When the calcium platinum gold carbide Ca2PtAuC8 (P-6m2) is calculated with r2SCAN, the calculated energy gap is 0.0 eV.
We ran DD-r²SCANH with spin-orbit coupling on CuP2 (P21/c) and found that its calculated energy gap is 1.3 eV. Measurements on it find a band gap of 1.51 eV (optical absorption edge at room temperature).
We ran r²SCANh on LiMg23MnMo7N32 (Cm) and found that its calculated energy gap is 2.3 eV.
We ran HSE06 on Ge2MoN4 (P-6m2) and found that its calculated energy gap is 1.2 eV.